First-principles data

InCs3H6 in C2/m, No. 12 (compare: mixture) was studied in LDA, where its V_LDA equals 19.76 Å3/atom and its LDA formation energy equals -0.223 eV/atom.

SnLi4S4 in I-4, No. 82 (compare: structure) was studied in LDA, where its V_LDA equals 19.46 Å3/atom and its LDA formation energy equals -1.052 eV/atom.

Hg3Re2O8S2 in R-3m (compare: mixture) was studied in LDA, where its V_LDA equals 17.75 Å3/atom and its LDA formation energy equals -1.262 eV/atom.

Ta2Hf2Sr2O11 in P-1, No. 2 (compare: mixture) was studied in LDA, where its V_LDA equals 12.18 Å3/atom and its LDA formation energy equals -3.546 eV/atom.

TlLiO2 in I41/amd, No. 141 (compare: structure) was studied in LDA, where its V_LDA equals 11.45 Å3/atom and its LDA formation energy equals -1.366 eV/atom.

berlinite-type BPO4 (compare: structure) was studied in LDA, where its V_LDA equals 9.32 Å3/atom and its LDA formation energy equals -2.634 eV/atom. In the lab, it shows a volume of 9.48 Å³/atom (diffraction).

Within LDA, Ni2Sm4CaB6 in R-3m, No. 166 (compare: mixture) (remark: 4f levels left out) is found to have a V_LDA of 15.20 Å3/atom and a LDA formation energy of -0.463 eV/atom.

Within LDA, tetragonal LaVO4 in I41/amd (compare: elements) is found to have a V_LDA of 14.52 Å3/atom and a LDA formation energy of -3.316 eV/atom. In experiments on LaVO4 (P21/c), the volume is 13.90 Å³/atom (293 K, diffraction).

Pb2S3 in Pnma, No. 62 (compare: mixture) was studied in LDA, where its V_LDA equals 24.01 Å3/atom and its LDA formation energy equals -0.310 eV/atom.

AlBN2 in P21/c, No. 14 (compare: mixture) was studied in LDA, where its V_LDA equals 9.42 Å3/atom and its LDA formation energy equals -1.445 eV/atom.

TiP2 in Pnma (compare: mixture) was studied in LDA, where its V_LDA equals 13.44 Å3/atom and its LDA formation energy equals -0.987 eV/atom.

Within LDA, pseudobrookite TiFe2O5 (compare: mixture) is found to have a V_LDA of 10.67 Å3/atom, a LDA formation energy of -2.091 eV/atom and a LDA max. site moment of 3.15 μ_B. Experimentally, it has a volume of 11.32 Å³/atom (diffraction) and a formation enthalpy of -1753.5 kJ/mol (pseudobrookite, 298 K).

Within LDA, PdAs2 in Pa-3 (compare: elements) is found to have a V_LDA of 17.46 Å3/atom and a LDA formation energy of -0.382 eV/atom. In experiments on it, the volume is 17.87 Å³/atom (diffraction).

Within LDA, NaNi2GeO6 in C2/m (compare: mixture) is found to have a V_LDA of 11.25 Å3/atom, a LDA formation energy of -1.491 eV/atom and a LDA max. site moment of 0.33 μ_B.

ScTb3S6 in R3, No. 146 (compare: structure) was studied in LDA (remark: 4f levels left out), where its V_LDA equals 23.13 Å3/atom and its LDA formation energy equals -2.068 eV/atom.

CaIr4Zn2Ge2 in I4/mmm (compare: mixture) was studied in LDA, where its V_LDA equals 15.33 Å3/atom and its LDA formation energy equals -0.432 eV/atom.

Within LDA, Pd2AgGa in P4/mmm (compare: mixture) is found to have a V_LDA of 14.38 Å3/atom and a LDA formation energy of -0.464 eV/atom.

Within LDA, Ti3LiO5 in Cm, No. 8 (compare: mixture) is found to have a V_LDA of 9.14 Å3/atom, a LDA formation energy of -3.157 eV/atom and a LDA max. site moment of 0.00 μ_B.

Within LDA, HfLuRbO4 in Pmc21, No. 26 (compare: mixture) is found to have a V_LDA of 13.64 Å3/atom and a LDA formation energy of -3.393 eV/atom.

Ga2Li5 in R-3m, No. 166 (compare: mixture) was studied in LDA, where its V_LDA equals 14.41 Å3/atom and its LDA formation energy equals -0.298 eV/atom.

Within LDA, Ta2SrO6 in P4/mmm, No. 123 (compare: structure) is found to have a V_LDA of 13.29 Å3/atom and a LDA formation energy of -3.345 eV/atom. Measurements on Ta2SrO6 (Pnma) find a volume of 13.12 Å³/atom (diffraction).

MgO2 in Pa-3 (compare: mixture) was studied in LDA, where its V_LDA equals 9.07 Å3/atom and its LDA formation energy equals -2.038 eV/atom. Experimentally, it has a formation enthalpy of -622 kJ/mol (298 K).

Al2PtLi in Fm-3m, No. 225 (compare: mixture) was studied in LDA, where its V_LDA equals 13.40 Å3/atom and its LDA formation energy equals -0.877 eV/atom. Measurements on it find a volume of 13.44 Å³/atom (diffraction).